Calculated properties

| compound | space group | system | method | remark | result | experimental value |
|---|---|---|---|---|---|---|
| ordered ZnS$_{0.8}$Te$_{0.2}$ | I$\bar{4}$m2, No. 119 | - | Stillinger-Weber (force field) | - | volume 21.7 Å³ per atom | - |
| BN | P$\bar{6}$m2, No. 187 | (0001) plane strained biaxially by +3% | rev-vdW-DF2 | without LO-TO splitting | top optical phonon 1187 cm⁻¹ | unstrained BN (hexagonal layered (h-BN), P63/mmc): highest zone-centre phonon 1365 cm⁻¹ (powder, Raman spectroscopy) |